## vanadium diantimonide in No. 140
HSEsol results
V/N: 19 A^3/atom
experimental value: volume = 20.18 Å³/atom (293 K, diffraction)